| crystal | space group | case | theory | remark | result | measured |
|---|---|---|---|---|---|---|
| LaMn2SiGeC | P4mm | - | r²SCAN | - | DOS near E<sub>F</sub> (about ±0.2 eV) 0.466 states/eV per atom; DOS spin polarization near E<sub>F</sub> 9.20 %; Voigt–Reuss–Hill shear modulus 73.23 GPa; isotropic Young's modulus in the Voigt–Reuss–Hill (VRH) scheme 174.7 GPa; second-order elastic constant C<sub>11</sub> 191.7 GPa; second-order elastic constant C<sub>12</sub> 58.63 GPa | - |
| Li<sub>2</sub>CuAsS<sub>4</sub> | Pc, No. 7 | - | PBEsol | - | cell volume per atom 19.5 A^3/atom | - |
| Zr<sub>2</sub>SiC | P6<sub>3</sub>/mmc, No. 194 | under biaxial strain of -0.5% in the (0001) plane | AM05 | - | DOS near E<sub>F</sub> (about ±0.2 eV) 0.348 states/eV per atom | - |
| C<sub>8</sub>O<sub>4</sub>Te<sub>2</sub> | Pnnm, No. 58 | under biaxial strain of +1% in the (001) plane | r2SCAN+D3(BJ) | without LO-TO splitting | highest Γ-point phonon frequency 1829 cm⁻¹ | - |
| Nb<sub>2</sub>RuCo<sub>3</sub> | R-3m, No. 166 | under biaxial strain of +1.5% in the (0001) plane | rMS-RPBEl | - | DOS near E<sub>F</sub> (about ±0.2 eV) 1.464 states/eV per atom | - |
| MnCo<sub>7</sub> | Fm-3m, No. 225 | under biaxial strain of +2% in the (001) plane | PBEsol | - | density 9.192 g/cm^3; average nearest-neighbor distance 2.446 Å; shortest bond length from Mn to its first coordination sphere 2.446 Å; first-shell Mn bond distance (max.) 2.497 Å; lattice strain Δd/d<sub>0</sub> of the (001) planes -2.217 % | - |
| Zr3AlN | Cmcm | +3% uniaxial strain along [001], other dimensions held | MS0 | - | DOS near E<sub>F</sub> (about ±0.2 eV) 0.522 states/eV per atom | - |
| In6GaAlN8 | P3m1 | - | HSE06@PBE | - | calculated band-gap energy 1.27 eV | - |
| Rh<sub>4</sub>Ir | R-3m, No. 166 | - | PBEsol | - | incompressibility 315 GPa | - |
| Al<sub>2</sub>SnTe | I-42d, No. 122 | - | TM | - | calculated band-gap energy 1.11 eV | - |
| wurtzite beryllium oxide | P6<sub>3</sub>mc, No. 186 | shear strain of +5.4% between the [11-20] and [1-100] directions | r²SCAN | - | energy difference ΔE with respect to the unstrained lattice 10.40 meV atom⁻¹; τ 8.966 GPa | - |
| C<sub>2</sub>I<sub>4</sub>O<sub>2</sub>Pt<sub>2</sub> | C2/c, No. 15 | - | HSE06+D3 | - | lattice parameter along the a axis 10.68 Å; unit-cell parameter b 9.448 Å; unit-cell parameter c 13.08 Å; density 5.163 g/cm^3; average nearest-neighbor distance 1.872 Å; angle β between the conventional lattice vectors a and c 111.6 degrees | - |
| K3InH2F4 | C2/m | - | r2SCAN+rVV10 | - | enthalpy of formation -2.11 eV per atom | - |
| silver sulphide (Ag<sub>2</sub>S) | Cmcm, No. 63 | - | PBEsol | - | conduction-band effective mass 0.25 m_0 | Ag2S (P21/c): electron mass 0.2 m_e (300 K) |
| MgCdZn4Te6 | P3m1 | - | PBEsol | - | hole conductivity effective mass (directional harmonic mean) 0.264 m_0 | - |
| CaCd | Fd-3m, No. 227 | - | HSE06 | doubtful: it includes the strain energy of another functional's geometry | relative total energy (Pnma phase taken as zero) 84.65 meV atom⁻¹ | - |
| Li<sub>4</sub>HF<sub>3</sub> | Pm-3m, No. 221 | -0.75% axial strain in the [111] direction | PBEsol | - | cell volume per atom 8.0 A^3/atom | - |
| FeCo<sub>4</sub>Zn<sub>5</sub> | P4/mmm, No. 123 | - | SevenNet-l3i5 (machine-learned potential) | doubtful: it relaxed to a cell whose proportions differ from the given one's by over 8%; without LO-TO splitting | highest Γ-point phonon frequency 298 cm⁻¹ | - |
| ScMn<sub>2</sub>Ga<sub>4</sub> | I4/mmm, No. 139 | - | MACE-MPA-0 (machine-learned potential) | - | incompressibility 80 GPa | - |
| Sc<sub>2</sub>FeZn<sub>4</sub>Ge<sub>2</sub> | I4/mmm, No. 139 | - | HSE06 | - | cell volume per atom 17.4 A^3/atom | - |
| anti-ThCr2Si2-type Gd<sub>2</sub>BiO<sub>2</sub> | - | under biaxial strain of +1% in the (001) plane | PBEsol | - | lattice parameter along the a axis 3.910 Å; unit-cell parameter c 13.39 Å; density 9.011 g/cm^3; average nearest-neighbor distance 2.511 Å; shortest bond length from O to its first coordination sphere 2.250 Å; first-shell O bond distance (max.) 2.250 Å | unstrained Gd2BiO2 (I4/mmm): a = 3.918 Å (powder) |
| BeCdHgSe<sub>3</sub> | P3m1, No. 156 | - | PBEsol | - | calculated band-gap energy 0.27 eV | - |
| Pd<sub>5</sub>Au<sub>2</sub>Cu | I4/mmm, No. 139 | - | WC | - | DOS near E<sub>F</sub> (about ±0.2 eV) 1.048 states/eV per atom | - |
| Cu<sub>3</sub>Te<sub>2</sub> | Cmcm, No. 63 | - | PET-OMat-S (machine-learned potential) | - | min. optical phonon freq. at Γ (imag. as negative) -52.57 cm⁻¹ | - |
| CdHg<sub>3</sub>S<sub>2</sub>Te<sub>2</sub> | R3m, No. 160 | +1% axial strain in the [1-100] direction | r²SCAN | - | calculated band-gap energy 0.00 eV | - |
| Ho2CN2O2 | P-3m1 | at 5 GPa | r²SCAN | - | magnetic moment 1.14 μB per atom | - |
| C<sub>16</sub>H<sub>30</sub>Si<sub>2</sub> | P-1, No. 2 | - | rVV10 | without LO-TO splitting | highest Γ-point phonon frequency 3040 cm⁻¹ | - |
| AgBi2S3Cl | P21/m | -1% biaxial strain in the (001) plane | PBEsol | - | lattice parameter along the a axis 7.566 Å; unit-cell parameter b 3.928 Å; unit-cell parameter c 10.81 Å; density 6.978 g/cm^3; average nearest-neighbor distance 2.702 Å; shortest bond length from Bi to its first coordination sphere 2.609 Å | AgBi2S3Cl (P21/m): a = 7.765, b = 3.999, c = 10.829 Å (X-ray diffraction, on the paper's own axes) |
| In<sub>4</sub>Al<sub>2</sub>P<sub>3</sub>As<sub>3</sub> | P3m1, No. 156 | - | PBEsol | - | enthalpy of formation -0.28 eV per atom | - |
| MgZrZn | P4/nmm, No. 129 | - | HSE06 | - | calculated band-gap energy 0.00 eV | - |
| La<sub>4</sub>TiAsTe<sub>2</sub> | P2/m, No. 10 | - | r2SCAN+rVV10 | - | magnetic moment 0.67 μB per atom | - |
| AgNbO3 | R-3 | - | r²SCAN | - | calculated direct gap E<sub>g</sub>,dir 2.706 eV | AgNbO3 (Pbcm): band gap 2.8 eV (polycrystal, UV-vis absorption) |